Simulation summary

According to r²SCAN+rVV10, AgAuO4Sr2 (#12) has a calculated band gap E_g of 1.1 eV.
According to r²SCANh, rhombohedral double perovskite Ba2BiO6Ta has a calculated band gap E_g of 3.6 eV. Experiment gives Ba2BiO6Ta (R-3) a band gap of 3.2 eV (film, 40 nm, optical absorption).
At the HSE06 hybrid DFT level, BeO4Zn3 (#121) (at 5 GPa) shows a calculated band gap E_g of 3.5 eV.
According to vdW-DF-cx, Sb2Sr (#11) has a calculated band gap E_g of 0.0 eV.
According to GGA-PBEsol, AgCu3In (#8) (at 10 GPa) has a calculated band gap E_g of 0.0 eV.
At the TASK level, MgZn4SeTe4 (Imm2) shows a calculated band gap E_g of 2.7 eV.
According to HSE06 hybrid DFT, BGa3In2N6 (#25) has a calculated band gap E_g of 1.8 eV.
At the DD-RSH-CAM level, ordered GaP0.5Sb0.5 (#26) shows a calculated band gap E_g of 0.8 eV.